Within HSE06 hybrid DFT, LiSGaF (LiSrGaF6) [P-31c] is found to have a theoretical minimum vertical gap between the valence and conduction bands of 9.07 eV.

NaAgSe [Pca21] was studied in HSE06 hybrid DFT, where its theoretical minimum vertical gap between the valence and conduction bands equals 1.44 eV.

Rb$_2$SrBeI$_6$ [Pnma] was studied in HSE06 hybrid DFT, where its theoretical minimum vertical gap between the valence and conduction bands equals 4.77 eV.

TlCuHfS$_3$ [Cmcm] was studied in r2SCAN meta-GGA, where its theoretical minimum vertical gap between the valence and conduction bands equals 1.06 eV.

Ba$_3$PCl$_3$ [Pm$\bar{3}$m] was studied in HSE06 hybrid DFT, where its theoretical minimum vertical gap between the valence and conduction bands equals 1.65 eV.

Ga$_4$SnTeSe$_3$ [Pa$\bar{3}$] was studied in HSE06 hybrid DFT, where its theoretical minimum vertical gap between the valence and conduction bands equals 1.98 eV.

ZnBeGeS$_4$ [I$\bar{4}$] was studied in HSE06 hybrid DFT, where its theoretical minimum vertical gap between the valence and conduction bands equals 4.01 eV, its density equals 3.35 g/cm^3 and its energy above the convex hull of competing phases equals 34 meV/atom.

Bi$_2$TeSe$_2$ [R3m] was studied in HSE06+D3, where its theoretical minimum vertical gap between the valence and conduction bands equals 0.51 eV, its density equals 8.12 g/cm^3 and its energy above the convex hull of competing phases equals -1 meV/atom. Experiment gives Bi2TeSe2 (tetradymite structure, R-3m) a density of 7.94 g/cm³ (from X-ray cell). Experiment gives Bi2TeSe2 (alloy, R-3m) a band gap of 0.25 eV (ARPES at 10-80 K).

Within HSE06 hybrid DFT, Ag3AsBr6 [R-3] is found to have a theoretical minimum vertical gap between the valence and conduction bands of 3.10 eV.

Within HSE06 hybrid DFT, bismuth zinc titanate [R3] is found to have a theoretical minimum vertical gap between the valence and conduction bands of 4.32 eV and a density of 8.06 g/cm^3.

Within r2SCAN meta-GGA, NH$_4$Na$_2$I$_3$ [Imm2] is found to have a theoretical minimum vertical gap between the valence and conduction bands of 4.18 eV.

Within HSE06 hybrid DFT, SrCuP [P6$_3$/mmc] is found to have a theoretical minimum vertical gap between the valence and conduction bands of 1.05 eV.